Computed values

Within PET-OMAD-S (machine-learned potential), As₂Ba₃H₃SbZn₃ [R3, rhombohedral] is found to have an atomic volume of 20.9 Å3/atom.
As measured, YVO4 (I41/amd) has a volume of 13.28 Å³/atom (diffraction). Within r2SCAN, scheelite-type yttrium orthovanadate is found to have an atomic volume of 11.8 Å3/atom.
InAl3P3As [Pmm2] was studied in TM, where its atomic volume equals 22.0 Å3/atom.
Within PBEsol+U, MgCdPbZnSe4 [I-4] is found to have an atomic volume of 28.0 Å3/atom.
Within PBEsol, ordered Rb₂NaP₀.₅As₀.₅ [P6̄m2, hexagonal] is found to have an atomic volume of 34.0 Å3/atom.
PtTa₅ [Cmmm, orthorhombic] was studied in PBEsol, where its atomic volume equals 17.1 Å3/atom.
Within mBEEF, ordered In₀.₄Al₀.₆P₀.₄Sb₀.₆ [R3m, rhombohedral] (at 0.5 GPa) is found to have an atomic volume of 27.5 Å3/atom.
Measurements on unstrained BaSb2O6 (P-31m) find a volume of 15.59 Å³/atom (294 K, diffraction). Within HSE06, BaSb2O6 [P4/mmm] (+1% biaxial strain in the (001) plane) is found to have an atomic volume of 14.0 Å3/atom.